Al4NiRu2Mn [Cmmm, No. 65] by PW91 (remark: doubtful: it includes the strain energy of another functional's geometry) -> enthalpy of formation -0.6 eV atom⁻¹
GaIn2PSb2 [I-4m2, No. 119], +2% uniaxial strain along [001] by r²SCAN -> average transverse strain -0.622 %
Mn2OSe [R-3m, No. 166] by r²SCAN -> total magnetic moment per atom 2.3 μ_B/atom
FeLi2P2Te6 [P312, No. 149] by GGA-PBEsol -> calculated VBM–CBM gap 0.0 eV
fcc Cu by DFT-LDA -> elastic stiffness constant C44 121.0 GPa, Poisson's ratio (Voigt–Reuss–Hill average) 0.355, longitudinal acoustic velocity (polycrystalline average) 5.474 km s⁻¹, polycrystalline transverse sound velocity 2.592 km s⁻¹, Debye temperature (elastic) 393.1 K; vs expt.: C44 = 75.6 GPa (cubic, single crystal), Poisson's ratio = 0.35 (fcc, 293 K), longitudinal speed of sound = 5010 m/s (298 K, rolled), transverse speed of sound = 2.325 km/s (polycrystal, 295 K), Debye temperature = 343 K (compiled low-temperature limit)
VGe2Sb [P3m1, No. 156], at 4 GPa by r2SCAN+D3(BJ) -> volumetric change -6.970 %
orthorhombic TiBaO3, +4.5% uniaxial strain along [100] by GGA-PBE -> electron band mass 0.92 m_e; vs expt.: TiBaO3 (P4mm): electron mass = 6.5 m_e (n-type)
AlCo [P63/mmc, No. 194], spins alternating (11-20) planes by GGA-PBE -> electronic density of states near the Fermi level (within about 0.4 eV) 0.983 states/eV per atom, highest spin moment of any atom 0.000 μB
L12 Ni3Pt [Pm-3m, No. 221], on the lattice of PtCu3 by PET-OMat-S (machine-learned potential) -> GH 68.48 GPa, isotropic Young's modulus in the Voigt–Reuss–Hill (VRH) scheme 177.9 GPa, elastic stiffness constant C11 213.5 GPa, elastic stiffness constant C12 114.8 GPa, elastic stiffness constant C44 85.28 GPa, Poisson's ratio (Voigt–Reuss–Hill average) 0.299
ZrNCl [R-3m], at 3 GPa by SevenNet-0+D3(BJ) (machine-learned potential) -> cell volume per atom 17 Å³ per atom; vs expt.: ZrNCl (R-3m) at ambient pressure: volume = 17.29 Å³/atom (diffraction)
SnGe [I-4m2, No. 119] by GFN1-xTB (tight binding) -> cell volume per atom 20 Å³ per atom
AlInSc4N6 [C2/m, No. 12], +1% uniaxial strain along [001] by DFT-LDA -> calculated minimum direct energy gap 1.029 eV
h-MgO [P63/mmc], -1.6% biaxial strain in the (11-20) plane by rigid-ion Morse (force field) -> strain energy per atom 2.519 meV per atom, mean in-plane normal stress in the tension-positive convention -2.218 GPa
A15 V3Si [Pm-3n] by GGA-PBE -> cell volume per atom 13 Å³ per atom; vs expt.: volume = 13.30 Å³/atom (diffraction)
CuAu-ordered Ga2PAs [P-4m2] by PBE+rVV10L -> elastic stiffness constant C33 114.3 GPa, elastic stiffness constant C44 57.79 GPa, Poisson's ratio (Voigt–Reuss–Hill average) 0.237, theoretical Vickers hardness (Hv, empirical model) 6.918 GPa, longitudinal acoustic velocity (polycrystalline average) 5.352 km s⁻¹, polycrystalline transverse sound velocity 3.142 km s⁻¹
Sr3PBi [P-6m2, No. 187] by GGA-PBE -> enthalpy of formation -0.8 eV atom⁻¹
WTiSeTe3 [P3m1], at 1 GPa by rev-vdW-DF2 -> calculated VBM–CBM gap 0.0 eV
CrNiAs [P-62m] by GGA-PBEsol -> unit-cell edge length a 6.090 angstrom, lattice parameter c 3.587 angstrom, calculated density 8.026 g/cc, mean nearest-neighbour distance 2.375 angstrom, minimum first-shell distance around Ni 2.313 angstrom, distance from Ni to its farthest first-shell neighbor 2.815 angstrom; vs expt.: a = 6.102, c = 3.654 Å (diffraction)
PbTe [Fm-3m, No. 225] by GW (G₀W₀@PBE) -> calculated minimum direct energy gap 0.912 eV; vs expt.: smallest direct gap = 0.32 eV (rocksalt, 300 K)
CdHgSTe [P-4m2, No. 115] by MACE-MPA-0 (machine-learned potential) -> GH 13.06 GPa, isotropic Young's modulus in the Voigt–Reuss–Hill (VRH) scheme 35.14 GPa, elastic stiffness constant C11 60.57 GPa, elastic stiffness constant C12 20.25 GPa, elastic stiffness constant C13 32.79 GPa, elastic stiffness constant C33 48.31 GPa
α-GaAsO4 [P3121, No. 152] by WC -> calculated VBM–CBM gap 3.0 eV
FeMgPbH6 [F-43m, No. 216] by GGA-PBE -> calculated minimum direct energy gap 0.771 eV
Cu4SrAs2 [R-3m, No. 166] by r²SCAN -> electronic density of states near the Fermi level (within about 0.2 eV) 0.194 states/eV per atom
Ni4SiGe3 [Pm, No. 6], -1% uniaxial strain along [001] by optB88-vdW -> calculated VBM–CBM gap 0.0 eV
Pd3AlPb2Br2 [Imm2], on the lattice of Pd3AlPb2I2 by rev-vdW-DF2 -> mean nearest-neighbour distance 2.718 angstrom, average Br-site bond length (first coordination sphere) 2.830 angstrom
TlCu2Te2 [I4/mmm, No. 139], -0.5% biaxial strain in the (001) plane by DFT-LDA -> calculated VBM–CBM gap 0.0 eV
InNbErC [P63mc, No. 186] by r²SCAN -> total magnetic moment per atom 0.8 μ_B/atom
GeBi2Sb2Te7 [P3m1, No. 156] by LDA (VWN) -> calculated VBM–CBM gap 0.2 eV
orthorhombic SiS2, +0.8% biaxial strain in the (001) plane by r2SCAN+D4 -> electron band mass 0.89 m_e
TaVN2 [P-6], at 6 GPa by r²SCAN -> electronic density of states near the Fermi level (within about 0.4 eV) 0.216 states/eV per atom
GeHf3O8 [Cmmm, No. 65] by MACE-MPA-0 (machine-learned potential) -> cell volume per atom 12 Å³ per atom
In3GaSe4, sheet, +1% biaxial strain in its plane by GLLB-SC -> calculated VBM–CBM gap 2.6 eV